Calculated properties

Q: What does DFT (r2SCAN) give for the Cu₂ZnGeSe₂S₂ (120) surface (Pmn2₁, No. 31)?
A: The surface energy per unit area is 0.28 J/m2.

Q: What does DFT (r2SCAN) give for low-temperature monoclinic Na₂B₁₂H₁₂?
A: The cell volume per atom is 9.8 Å3/atom.
Experimentally, it has a volume of 10.06 Å³/atom (293 K, diffraction).